Compound; Symmetry; Case; Theory; Remark; Result; measured
Ca2In3As3; P4mm; +0.5% uniaxial strain along [110]; GGA-PBEsol; -; "density of states N(E) averaged over approximately EF ± 0.2 eV 0.283 states/eV per atom; E_strain 0.102 meV/atom; applied uniaxial stress (σ > 0 for tension) 0.297 GPa"; -
hafnium germanate; P2/c; -; GGA-PBE; -; CBM effective mass 0.56 m0; -
Hf5ZrN6; P4/mmm; -; GGA-PBEsol; -; "ρ 12.96 g cm⁻³; average nearest-neighbor distance 2.243 Å; length of lattice vector a 3.178 Å; c-axis lattice parameter 13.54 Å; ⟨dNN⟩ (Zr site, 6-fold coordination) 2.262 Å"; -
rubidium fluoride; Fm-3m; on the lattice of CsF; DFT-LDA; -; "mean electronic dielectric constant ε∞ 2.071; static refractive index n(0) averaged over directions 1.439; double refraction (ne − no) 0.000"; "unstrained RbF (NaCl structure, Fm-3m): electronic permittivity 1.93 (290 K); unstrained RbF (cubic, Fm-3m): refractive index 1.396 (at 589 nm)"
FeAs4; C2/c; +4.5% biaxial strain in the (100) plane, other dimensions held; GGA-PBEsol; -; "average nearest-neighbor distance 2.384 Å; shortest As–neighbor distance in the first coordination shell 2.362 Å; first-shell As bond distance (max.) 2.654 Å"; -
AgInSn2; P-6m2; -3% uniaxial strain along [11-20]; GGA-PBEsol; -; V/N 25 Å³ per atom; -
InAl2AsP2; Cm; -; GGA-PBEsol; -; "mh* (harmonic average over directions) 0.249 m0; Hill-averaged shear modulus GH 38.82 GPa; VRH Young's modulus 99.38 GPa; ν_VRH 0.280; Vickers hardness (empirical model) 5.862 GPa"; -
In3GaN4; P63mc; -; GGA-PBE; -; "length of lattice vector a 6.978 Å; c-axis lattice parameter 5.656 Å; ρ 6.547 g cm⁻³; average nearest-neighbor distance 2.049 Å"; -
BiScN2; C2/m; -; HSE; -; calculated minimum direct band gap 1.281 eV; -
CaMg2Bi2; P-3m1; -4.5% uniaxial strain along [11-20], other dimensions held; SevenNet-0 (machine-learned potential); without LO-TO splitting; maximum zone-center phonon frequency (no LO-TO splitting) 201 cm⁻¹; -
PtPdFe2; C2/m; -; MACE-MPA-0 (machine-learned potential); -; "Hill-averaged shear modulus GH 72.33 GPa; VRH Young's modulus 191.8 GPa; ν_VRH 0.326; longitudinal sound velocity vl (polycrystalline) 4.812 km s⁻¹; speed of sound (shear waves, polycrystal) 2.444 km s⁻¹; elastic-constant Debye temperature TD 337.0 K"; -
MgCu2 Laves phase; -; -; SevenNet-l3i5 (machine-learned potential); -; V/N 14 Å³ per atom; volume 14.42 Å³/atom (diffraction)
LiCd; P4/mmm; on the lattice of LiZn; revPBE; -; "density of states N(E) averaged over approximately EF ± 0.2 eV 0.256 states/eV per atom; mean magnitude of the group velocity on the Fermi surface 12.17 10⁵ m/s"; -
HfTa3C4; Pm-3m; +3% biaxial strain in the (111) plane, other dimensions held; SevenNet-0 (machine-learned potential); -; lowest optical phonon frequency at Γ (imaginary shown as negative) -79.76 cm⁻¹; -
ordered Ge0.1875Si0.8125; Cm; -2% uniaxial strain along [100]; SevenNet-0 (machine-learned potential); -; "E_strain 3.155 meV/atom; applied uniaxial stress (σ > 0 for tension) -2.402 GPa"; -
Ge5Si; P-3m1; -2% biaxial strain in the (0001) plane; Tersoff (force field); without LO-TO splitting; maximum zone-center phonon frequency (no LO-TO splitting) 445 cm⁻¹; -